Calculated properties

hexagonal intermetallic LaPd2Ga (P63/mmc) | DFT-PBEsol (remark: without LO-TO splitting) | highest optical phonon frequency at Γ: 188 cm-1
trigonal strontium ruthenium oxide SrRu2O6 (P-31m), -4.5% (0001) biaxial strain | DFT (LDA) (remark: without LO-TO splitting) | highest optical phonon frequency at Γ: 649 cm-1; vs lab value: unstrained SrRu2O6 (layered hexagonal, Ru honeycomb, P-31m): highest zone-centre phonon = 632.5 cm⁻¹ (powder, 300 K, polarized Raman)
cubic manganese aluminum (Pm-3m), +0.8% (110) biaxial strain | MACE-MPA-0 (machine-learned potential) (remark: without LO-TO splitting) | highest optical phonon frequency at Γ: 266 cm-1
CdSe (Fm-3m), +2.4% biaxial strain in the (110) plane | PET-MAD-S 1.6 (machine-learned potential) (remark: without LO-TO splitting) | highest optical phonon frequency at Γ: 99 cm-1; vs lab value: unstrained CdSe (phase not stated): zone-centre TO phonon = 20.9 meV (mode labelled Gamma15)
tetragonal Ba2Cu2CoO2S2 (I4/mmm), external pressure of 6 GPa | EV93 | D(E) averaged from about 0.2 eV below to about 0.2 eV above EF: 0.261 states/eV per atom | spin polarization P close to the Fermi level: -66.14 % | highest spin magnetic moment among all atomic sites: 1.823 μB; vs lab value: Ba2Cu2CoO2S2 (I4/mmm) at ambient pressure: ordered moment = 4.45 μB (for Co, powder neutron diffraction)
rhombohedral indium aluminum oxide InAlO3 (R3c) | PET-OMAD-S (machine-learned potential) (remark: without LO-TO splitting) | highest optical phonon frequency at Γ: 671 cm-1
cubic intermetallic LiLuPdSn (F-43m) | PBEsol+DMFT | largest screened d-shell local moment in the paramagnetic phase: 0.000 μB | largest equal-time local magnetic moment of any d shell: 0.744 μB
AgTaCl6 (R-3), +1.5% biaxial strain in the (0001) plane, other dimensions held | DFT-HSE06 (remark: without LO-TO splitting) | highest optical phonon frequency at Γ: 379 cm-1
trigonal RbCaSbI6 (P312) | SG4 | elastic modulus C33: 6.36 GPa | elastic modulus C44: 2.92 GPa | Voigt-Reuss-Hill Poisson ratio ν_VRH: 0.332 | polycrystalline P-wave velocity: 1.704 km/s | aggregate shear-wave velocity VS: 0.855 km/s | Debye temperature from elastic constants: 78.05 K
gray tin (tin), +0.5% (110) biaxial strain | DFT (LDA) | average volume per atom: 34.5 Å³/atom; vs lab value: unstrained Sn (Fd-3m): volume = 34.19 Å³/atom (diffraction)
trigonal CdMgSSe (P3m1) | DFT-r2SCAN | average volume per atom: 25.8 Å³/atom
KRbZnSe2 (Ima2) | N12 | Debye temperature from elastic constants: 171.3 K